DFT results

Within DFT (r2SCAN), Rb2CeO3 (space group C2/m) is found to have a V/N of 19.2 A^3/atom.

The (20-1) surface of Hf3ZrN2 (space group C2/m) was studied in DFT (r2SCAN), where its E_surf equals 2.25 J/m2.

Within r2SCAN+rVV10, InAl2P3 (space group Imm2) is found to have a calculated Eg (direct) of 1.90 eV.

The (201) surface of MgRh2P (space group Pnma) was studied in DFT (r2SCAN), where its work function φ equals 4.35 eV.

the BeGeSbP (11-1) surface (space group Cc) was studied in DFT (r2SCAN), where its E_surf equals 0.85 J/m2.

Within r2SCAN+rVV10, chalcopyrite ZnSiSb2 is found to have a K0 of 60 GPa.

CuZn2GaS4 (space group I-4) was studied in DFT (r2SCAN), where its magnetic moment equals 0.00 μB per atom.

Within DFT (r2SCAN), the (31-1) surface of Pt8Si2B (space group C2/m) is found to have a work function φ of 5.22 eV.

Within DFT (r2SCAN), trirutile Cr2TeO6 is found to have a V/N of 10.4 A^3/atom. As measured, it has a volume of 10.35 Å³/atom (diffraction).

MoO3 (space group Pbcn) was studied in DFT (PBEsol), where its V/N equals 13.6 A^3/atom. When MoO3 (Pnma) is measured, the volume is 12.69 Å³/atom (diffraction).

Within DFT (r2SCAN), the Sc3Mo4 (11-26) surface (space group R-3m) is found to have an E_surf of 1.69 J/m2.

YCuTe2 (space group P2/m) was studied in DFT (r2SCAN), where its rigidity modulus equals 22 GPa and its Young's modulus equals 57 GPa.

Within r2SCAN, for the best-conducting or the mean polarisation, Hf2CuAl3 (space group R-3m) (remark: above a zero of ε1 at 1.13 eV that is too damped to count) is found to have a lowest plasmon resonance energy (max-conductivity or avg. polarization) of 17.48 eV.

Within DFT (r2SCAN), Ti2Sn3 (space group Cmce) is found to have a V/N of 20.9 A^3/atom.

Within Meep, on r2SCAN, AuPb4 (space group Ccce) is found to have a wire-grid polarization extinction ratio (PER) at 193 nm of 4.6 dB and a wire grid polariser transmission at 193 nm of 25 %.

Within DFT (r2SCAN), the Tb2Mg (102) surface (space group I4/mmm) is found to have a work function φ of 3.32 eV.